SevenNet-0+D3(BJ) (machine-learned potential) predicts that Ga3AlO6 (space group Cm) (at 2 GPa) has a V/N of 10.3 Å³ per atom.
CHGNet 0.3.0 (machine-learned potential) gives Zr3TiZn8 (space group R3m) a V/N of 16.5 Å³ per atom.
r2SCAN meta-GGA gives Te (space group C2/m) a V/N of 32.7 Å³ per atom. When Te (P3121) is measured, the volume is 34.00 Å³/atom (diffraction).
PET-OMat-S+D3(BJ) (machine-learned potential) gives Ga2TeSe (space group P-6m2) a V/N of 27.2 Å³ per atom.
DFT (PBE) gives K2Na3Ag3Se4 (space group Cm) (under biaxial strain of +2% in the (001) plane) a V/N of 29.7 Å³ per atom.
WC predicts that clausthalite (lead selenide) has a V/N of 28.3 Å³ per atom. Experimentally, it has a volume of 28.71 Å³/atom (diffraction).
SevenNet-0 (machine-learned potential) gives Cu5NiSn2 (space group Pmm2) (ε_[010] = -0.8%, uniaxial) a V/N of 14.1 Å³ per atom.
MACE-MPA-0 (machine-learned potential) predicts that MnFe2Si (space group R-3m) (under biaxial strain of +0.75% in the (11-20) plane) has a V/N of 11.0 Å³ per atom. When unstrained MnFe2Si (Fm-3m) is measured, the volume is 10.92 Å³/atom (diffraction).
DFT (PBEsol) predicts that MnFePd3Ni3 (space group P-4m2) (under biaxial strain of +0.5% in the (001) plane) has a V/N of 12.6 Å³ per atom.
DFT (PBE) predicts that LaTiO2S (space group P4/mmm) (P = 6 GPa) has a V/N of 14.7 Å³ per atom.
PET-MAD-S 1.6 (machine-learned potential) predicts that Cu2PF (space group R-3m) (P = 4 GPa) (remark: doubtful: it relaxed to a cell whose proportions differ from the given one's by over 8%) has a V/N of 12.0 Å³ per atom.
SevenNet-0 (machine-learned potential) gives MgCuO3 (space group R-3) a V/N of 10.0 Å³ per atom.
rev-vdW-DF2 gives GeO (germanium monoxide) (space group P4/nmm) a V/N of 14.3 Å³ per atom.
PET-OMAD-S (machine-learned potential) predicts that HfSnO4 (space group Cmmm) (under biaxial strain of +1% in the (001) plane) has a V/N of 12.5 Å³ per atom.
MACE-MPA-0 (machine-learned potential) predicts that Rb3TaNb2O9 (space group Cm) (remark: doubtful) has a V/N of 14.3 Å³ per atom.
PET-OMAD-S (machine-learned potential) predicts that NaLaHfSnO6 (space group I-4) (ε_[110] = -0.8%, uniaxial) has a V/N of 13.0 Å³ per atom.
DFT (PBEsol) predicts that zinc-blende HgSe (space group F-43m) has a V/N of 29.0 Å³ per atom. Measurements on HgSe (F-43m) find a volume of 27.98 Å³/atom (diffraction).
PBE+D3 gives Ba3CaMg2B3O9F3 (space group R3) a V/N of 14.5 Å³ per atom.
DFT (PBEsol) predicts that Sn3Ge3Si6N16 (space group P1) (under biaxial strain of -2.25% in the (010) plane) has a V/N of 12.1 Å³ per atom.
DFT (PBE) predicts that Mg16La6CrCd6 (space group Fm-3m) has a V/N of 25.4 Å³ per atom.
PET-OMat-S (machine-learned potential) gives GeSc2TeS3 (space group Imm2) (under biaxial strain of +1.2% in the (001) plane) a V/N of 23.6 Å³ per atom.
PET-OMat-S (machine-learned potential) predicts that CdS (cadmium sulfide) (space group P3m1) (under biaxial strain of -3% in the (0001) plane) has a V/N of 25.2 Å³ per atom. Experimentally, unstrained CdS (F-43m) has a volume of 24.81 Å³/atom (diffraction).
DFT (PBEsol) predicts that SiO2 (space group Cc) has a V/N of 15.5 Å³ per atom. Experimentally, SiO2 (Cc) has a volume of 14.74 Å³/atom (diffraction).
DFT-LDA predicts that PbHgSeTe (space group R3m) has a V/N of 35.7 Å³ per atom.